Simulation summary

crystal & symmetry & system & method & calculated band gap [eV] & experimental value \\
\hline
AlZnBS₄ & I4̄ & - & r²SCAN & 3.45 & - \\
pyrochlore Ti₂La₂O₇ & - & - & HSE & 4.47 & Ti2La2O7 (monoclinic perovskite, P21): band gap = 3.8 eV \\
calcite-type ScBO3 & R-3c & - & HSE & 6.29 & - \\
BaSi2O5 & C2/c & - & DD-r2SCANH with spin-orbit coupling & 8.75 & - \\
GaAsO4 & Cmmm & - & r2SCANh & 2.70 & - \\
InPS₄ & I4̄ & - & HSEsol & 3.50 & band gap = 3.44 eV \\
KCdZn₂B₂O₆F & P3̄1c & - & r2SCAN+rVV10 & 3.35 & - \\
NbInO₃ & R3̄ & - & HSE & 2.24 & - \\
Al₂ScYC₂O₂ & R3̄m & - & DD-r2SCANH with spin-orbit coupling & 1.61 & - \\
chalcopyrite ZnGeAs2 & I-42d & - & HSE06 with spin-orbit coupling & 1.03 & band gap = 1.16 eV (thermal gap, extrapolated to 0 K, conductivity) \\
MgSiAsP & I2₁2₁2₁ & - & r2SCAN+rVV10 & 1.48 & - \\
Ta₄Li₂O₁₁ & R3̄c & - & DD-r2SCANH with spin-orbit coupling & 5.68 & - \\
Sn₄SiS₆ & Cc & - & r2SCAN+rVV10 & 1.36 & - \\
KSbP₂Se₆ & P2₁ & - & DD-r2SCANH with spin-orbit coupling & 2.75 & - \\
GaZn₂AgSe₄ & I4̄2m & - & DD-RSH-CAM with spin-orbit coupling & 2.32 & - \\
SnHgCu₂Te₂Se₂ & C2 & - & r2SCAN+rVV10 & 0.00 & - \\
RuZnLaSrO₆ & Pc & - & r²SCAN & 1.33 & - \\
Li2SiO3 & Cmc21 & - & HSE & 7.17 & - \\
AlNaTe₂ & I4/mcm & - & B3LYP & 2.52 & - \\
BaY2S4 & Pnma & - & r²SCAN & 2.16 & - \\
Tl₃Hg₃Ba₂ & Amm2 & non-spin-polarized & r²SCAN & 0.00 & - \\
CdCuAgSiSe₄ & I4̄ & - & HSE06+D3 & 1.54 & - \\
Ga₄CdSrO₈ & Imm2 & - & HSE & 3.95 & - \\
Pb₂CaO₂Cl₂ & C2/m & - & HSE & 3.46 & - \\
Nb₂LiO₅ & P1 & - & HSE & 1.78 & - \\
Zn₂TiGe & P4/mmm & - & r²SCAN & 0.00 & - \\
chalcopyrite SnBeP₂ & - & - & HSE06+D3 & 1.55 & - \\
trirutile MgSb₂O₆ & - & - & r²SCAN & 2.11 & band gap = 4.05 eV (powder, UV-vis diffuse reflectance) \\
Sb₈Se₃S₉ & P1̄ & - & HSE06+D3 & 1.63 & - \\
LuZnPO & R-3m & - & HSE & 1.80 & - \\
CoAs₂ & P2₁/c & - & r²SCAN & 0.24 & band gap = 0.35 eV (thermal gap, approximate) \\
Y₄Ra₃O₉ & R32 & - & DD-RSH-CAM with spin-orbit coupling & 5.57 & - \\